{"compound": "hcp copper", "method": "EAM (force field)", "remark": "without LO-TO splitting", "highest optical phonon frequency at Γ [cm⁻¹]": 260}
{"compound": "Pb3HfTi2O9", "space_group": "Cmmm", "system": "P = 2 GPa", "method": "DFT (r2SCAN)", "remark": "doubtful", "effective mass of electrons [m_0]": 0.78}
{"compound": "NaLaHfSnO6", "space_group": "I-4", "system": "uniaxial strain ∥ [110]: +1.6%", "method": "MS2", "effective mass of electrons [m_0]": 0.59}
{"compound": "BiSb (bismuth antimonide)", "space_group": "P2/c", "system": "(001) in-plane biaxial strain of +1%", "method": "PBE0", "calculated E_gap [eV]": 0.00}
{"compound": "bronze-phase titania", "system": "+2.4% biaxial strain in (001), no Poisson relaxation", "method": "DFT (PBEsol)", "E_strained − E_unstrained [meV atom⁻¹]": 18.02, "mean in-plane normal stress in the tension-positive convention [GPa]": 9.665}
{"compound": "aurivilliusite (Hg2OI)", "system": "uniaxial strain ∥ [100]: -0.8%", "method": "PET-MAD-S 1.6+D3(BJ) (machine-learned potential)", "average volume per atom [Å^3/atom]": 25.4, "experiment": "unstrained Hg2OI (C2/c): volume 25.21 Å³/atom (diffraction)"}
{"compound": "TaNbO5", "space_group": "I4mm", "method": "DFT (PBE)", "remark": "doubtful: it includes the strain energy of another functional's geometry", "E_f [eV/atom]": -2.65}
{"compound": "Zn3O4", "space_group": "Fd-3m", "system": "(111) in-plane biaxial strain of +2.4%", "method": "DFT (PBE)", "electronic DOS in a window of about ±0.4 eV centered on the Fermi energy [states/eV per atom]": 0.832}
{"compound": "ZnSiO3 (zinc metasilicate)", "space_group": "Ibam", "system": "input structure in space group C2/c", "method": "DFT (r2SCAN)", "calculated E_gap [eV]": 4.04}
{"compound": "KLaNb2O6", "space_group": "P4/mmm", "system": "+1% biaxial strain in the (100) plane", "method": "DFT (PBE)", "unit-cell parameter c [angstrom]": 8.122, "volumetric mass density [g/cm³]": 5.652, "nearest-neighbor distance averaged over all atoms [angstrom]": 2.192, "minimum first-shell distance around O [angstrom]": 2.021, "largest O–ligand distance in the first coordination shell [angstrom]": 2.063, "out-of-plane strain ε_⊥ for the (100) orientation [%]": -0.603}
{"compound": "RuVO4", "space_group": "Cmmm", "system": "+1% biaxial strain in (001), no Poisson relaxation", "method": "DFT-LDA", "calculated E_gap [eV]": 0.00}
{"compound": "HfWSe5", "space_group": "I4mm", "method": "DFT (PBE)", "unit-cell edge length a [angstrom]": 6.847, "unit-cell parameter c [angstrom]": 12.17, "volumetric mass density [g/cm³]": 4.407, "nearest-neighbor distance averaged over all atoms [angstrom]": 2.420}
{"compound": "ordered Cd0.2Zn0.8Se", "space_group": "I-4m2", "system": "(001) in-plane biaxial strain of -1.2%", "method": "DFT (PBE)", "average volume per atom [Å^3/atom]": 24.5}
{"compound": "Ba4Hf3ZrS12", "space_group": "P-1", "system": "uniaxial strain ∥ [001]: -2%", "method": "DFT (PBEsol)", "effective mass of electrons [m_0]": 0.28}
{"compound": "RbClF2", "space_group": "R-3m", "method": "DFT (PBEsol)", "volumetric mass density [g/cm³]": 3.480, "nearest-neighbor distance averaged over all atoms [angstrom]": 2.113, "unit-cell edge length a [angstrom]": 5.269, "unit-cell parameter c [angstrom]": 9.464, "average nearest-neighbor distance at the 2-coordinate Rb site [angstrom]": 2.872}
{"compound": "NaCl-type caesium fluoride", "method": "DFT (PBE)", "calculated E_gap [eV]": 5.52, "experiment": "band gap 10.0 eV"}